| Crystal | Symmetry | System | Functional | Remark | Result | measured |
|---|---|---|---|---|---|---|
| RhC6N6H3 | P-31m | constrained to the CoC6N6H3 lattice | HSE | doubtful | hole effective mass (harmonic mean over directions) 3.367 m₀ | - |
| CrNi2Rh | P4/mmm | - | GGA-PBEsol | - | theoretical band gap Eg 0.00 eV | - |
| Ti3Te2Se | R32 | - | GGA-PBEsol | - | bulk modulus 107 GPa | - |
| Ti2ZrAl4O12 | R-3 | uniaxial strain ε = -3% along [11-20] | r²SCAN | - | average volume per atom 9.7 Å³/atom | - |
| Ga4B3As7 | R3m | -1% biaxial strain in the (0001) plane | GGA-PBEsol | doubtful: the gap is so narrow that the bands may be inverted | hole effective mass (harmonic mean over directions) 0.140 m₀ | - |
| RhRu5 | C2/m | (001) biaxial strain, ε = +2.4% | r²SCAN | - | average volume per atom 13.9 Å³/atom | - |
| Ir3FeMn4 | I4/mmm | - | r²SCAN | without LO-TO splitting | top zone-centre optical mode 285 cm⁻¹ | - |
| AlCr2C MAX phase | P63/mmc | - | HSE | - | C33 398.6 GPa; C44 177.0 GPa; polycrystalline Poisson's ratio ν (Hill average) 0.201; longitudinal wave speed cL in a polycrystal 8.880 km/s; shear sound speed (polycrystalline) 5.431 km/s; Debye temperature from elastic constants 811.3 K | Poisson's ratio 0.2, longitudinal speed of sound 7.215 km/s (polycrystal, ultrasonic speeds of sound), transverse speed of sound 4770 m/s, or 4.77 km/s (211 MAX phase), Debye temperature 673 K (211 MAX phase, calorimetric) |
| Zn3Cd3SeTe5 | P3m1 | - | PET-MAD-S 1.6 (machine-learned potential) | without LO-TO splitting | top zone-centre optical mode 216 cm⁻¹ | - |
| RuNi3Si2 | P-6m2 | - | TM | - | DOS near EF (about ±0.2 eV) 0.606 states/eV per atom | - |
| La2Pd2ZnCd | P-3m1 | - | r²SCAN | - | average volume per atom 23.6 Å³/atom | - |
| TiCoNiZn | F-43m | - | DFT-LDA | - | DOS near EF (about ±0.2 eV) 0.848 states/eV per atom; avg. Fermi velocity vF 2.799 10⁵ m/s | - |